DFT results

With DFT-r2SCAN, we obtain for MnCu4In in F-43m (spins parallel) a density of states within about 0.4 eV of the Fermi level of 0.315 states/eV per atom, a spin polarisation near the Fermi level of 16.94 % and a largest spin moment on one atom of 4.018 μB. When MnCu4In (P63mc) is measured, the ordered moment is 4.5 μB (for Mn, at 22 K, by neutron diffraction).

Calculations on NiAgAu2In2 in P3m1 with WC yield a formation energy of -0.05 eV/atom.

With WC, we obtain for NbIrCoCu in F-43m a density of states within about 0.2 eV of the Fermi level of 0.361 states/eV per atom and a mean Fermi velocity of 3.159 10⁵ m/s.

Calculations on Ni3Ag6Sn2Bi in P3m1 with WC yield a density of states within about 0.4 eV of the Fermi level of 0.451 states/eV per atom.

Calculations on Ti3WO8 in Immm with DFT-r2SCAN yield a density of states within about 0.4 eV of the Fermi level of 0.391 states/eV per atom and a spin polarisation near the Fermi level of 56.58 %.

With DFT-PBEsol, we obtain for Y3Ge7 in Cmmm (+1.2% biaxial strain in the (001) plane) a volume of 20.2 Å³/atom.

With PET-OMat-S (machine-learned potential), we obtain for InZr3C2 MAX phase a lowest optical phonon at the zone centre (negative if imaginary) of 42.81 cm⁻¹.

With DFT-r2SCAN, we obtain for SrMg5Se6 in C2/m a hole mass (harmonic mean over directions) of 0.421 m_e.

Calculations on BaPbHfNbO6 in P4/nmm with vdW-DF-cx (remark: doubtful: it includes the strain energy of another functional's geometry) yield a formation energy of -2.91 eV/atom.

With MACE-MPA-0 (machine-learned potential), we obtain for rutile vanadium(IV) oxide (+1.5% shear strain between [110] and [001]) an energy relative to the unstrained cell of 0.621 meV/atom and a shear stress of 1.278 GPa.

Calculations on SrHOBr in P63mc (on the lattice of SrHOCl) with r2SCAN+D3(BJ) yield a hole mass (harmonic mean over directions) of 1.431 m_e.

Calculations on NaBaHgSb in F-43m with mBJ (remark: doubtful) yield a hole mass (harmonic mean over directions) of 0.658 m_e.

With MACE-MPA-0 (machine-learned potential), we obtain for Na2TeO4 in Cmcm a lowest optical phonon at the zone centre (negative if imaginary) of 17.20 cm⁻¹.

Calculations on Sn2SiGe5C2 in Cm with DFT-r2SCAN yield a shortest distance from Sn to its first shell of neighbours of 2.253 Å and a longest distance from Sn to its first shell of neighbours of 2.668 Å.

Calculations on Ge2Bi2Te5 in Cm with DFT-r2SCAN (remark: doubtful: the gap is so narrow that the bands may be inverted) yield a hole mass (harmonic mean over directions) of 0.282 m_e.

With PBE0, we obtain for wurtzite indium(III) arsenide in P63mc (+3% uniaxial strain along [0001]) a computed band gap of 0.90 eV. Measurements on InAs (wurtzite, P63mc) find a band gap of 0.44 eV (nanostructure, 300 K, polarized photocurrent spectroscopy).